Calculated properties

Compound & Space group & System & Theory & Remark & Result & experimental value \\
\hline
CsTlHfF6 & #156 & - & GW (G₀W₀@PBE) & - & calculated band gap 8.81 eV & - \\
Si & - & - & LDA & - & calculated smallest direct gap 2.525 eV & smallest direct gap = 3.4 eV (298 K, at Γ) \\
TiW2NbCo8 & #156 & - & PBEsol & doubtful & magnetic moment 0.03 μB per atom & - \\
MgO & - & - & PBE & - & volume 9.6 Å³ per atom & volume = 9.35 Å³/atom (300 K, diffraction) \\
Ga3AlN2P2 & Cmm2 & +3.6% biaxial strain in the (001) plane, other dimensions held & MACE-MPA-0 (machine-learned potential) & - & lowest optical phonon at the zone centre (negative if imaginary) 102.0 cm⁻¹ & - \\
FeCo2Ni4Au & #25 & - & PBE & - & magnetic moment 1.06 μB per atom & - \\
Ta2WCN2 & Pm & - & PET-MAD-S 1.6 (machine-learned potential) & - & formation energy -0.69 eV per atom & - \\
Ba2ZrTiO6 & P4/mmm & +1% biaxial strain in the (100) plane & PBEsol & without LO-TO splitting & highest zone-center phonon 662 cm⁻¹ & - \\